{"formula": "Tl4Y3BiSe8", "sg": "R-3m", "xc": "r²SCAN+rVV10", "V/N [Å3/atom]": 28.9}
{"formula": "Ga2Ti6C", "sg": "P4/mmm", "xc": "r2SCAN", "V/N [Å3/atom]": 15.2}
{"formula": "Zn2SrCs3F9", "sg": "P-3m1", "xc": "r2SCAN", "V/N [Å3/atom]": 16.8}
{"formula": "WKF6", "sg": "Immm", "xc": "r²SCAN+U", "V/N [Å3/atom]": 23.4}
{"formula": "BSeS", "sg": "P-1", "xc": "r²SCAN+rVV10", "V/N [Å3/atom]": 22.6}
{"formula": "La2OsAgC", "sg": "P4/mmm", "xc": "r2SCAN", "V/N [Å3/atom]": 22.5}
{"formula": "gold(I) iodide", "sg": "P4_2/ncm", "xc": "r²SCAN+rVV10", "V/N [Å3/atom]": 31.9, "experimental value": "volume 32.48 Å³/atom (diffraction)"}
{"formula": "SrTiAsF", "sg": "P4/nmm", "xc": "r2SCAN", "V/N [Å3/atom]": 19.8}
{"formula": "RhRuYGe2", "sg": "I-4m2", "xc": "r2SCAN", "V/N [Å3/atom]": 17.5}
{"formula": "Cr2CuO5", "sg": "C2/c", "xc": "r²SCAN+U", "V/N [Å3/atom]": 9.9}
{"formula": "SrMg5P4", "sg": "P-3m1", "xc": "r2SCAN", "V/N [Å3/atom]": 21.3}
{"formula": "Ga3IrY2", "sg": "P6_3/mmc", "xc": "r2SCAN", "V/N [Å3/atom]": 18.6}
{"formula": "V2O3", "sg": "P1", "xc": "r²SCAN+U", "V/N [Å3/atom]": 10.4, "experimental value": "V2O3 (R-3c): volume 9.86 Å³/atom (diffraction)"}
{"formula": "AuSeO3Br", "sg": "P-1", "xc": "r²SCAN+rVV10", "V/N [Å3/atom]": 18.3}
{"formula": "ULaSr2O6", "sg": "P2_1/c", "xc": "r²SCAN+U", "V/N [Å3/atom]": 16.4}
{"formula": "YMn6Sn4Ge2", "sg": "P6/mmm", "xc": "r2SCAN", "V/N [Å3/atom]": 17.9}